Compound	Symmetry	Theory	Result	experimental value
HgSO4	Pmn21	LAK	lattice parameter a 6.718 Å; cell parameter along the b axis 4.815 Å; c 4.864 Å	a = 6.572, b = 4.778, c = 4.812 Å (diffraction, on the paper's own axes)
LiAlSi$_2$O$_6$	No. 15	r²SCAN+rVV10	enthalpy of formation -3.08 eV per atom	formation enthalpy = -729.2 kcal/mol (α-spodumene, 298 K)
hcp Cd	-	OFR2	lattice parameter a 2.934 Å; c 5.713 Å	a = 2.979, c = 5.617 Å (hexagonal close-packed)
YAG (Y3Al5O12)	Ia-3d	r²SCAN+rVV10	lattice parameter a 11.984 Å	a = 12.01 Å (diffraction)